Computed values

HfZr2CN2 in P-3m1, (10-10) surface, 5.6 Å film
functional: DFT (PBE)
work function: 3.5 eV

tetragonal CuInSe2 in P-4m2
functional: r2SCAN+rVV10
remark: doubtful
shear modulus (Hill average): 21.11 GPa
Young's modulus (Hill average): 57.07 GPa
elastic constant C11: 101.6 GPa
elastic constant C12: 37.51 GPa
elastic constant C13: 54.67 GPa
elastic constant C33: 81.01 GPa
observed: CuInSe2 (I-42d): shear modulus = 21.81 GPa (polycrystal, 295 K, from pulse-echo speeds of sound); CuInSe2 (chalcopyrite, I-42d): Young's modulus = 68.8 GPa (ultrasound)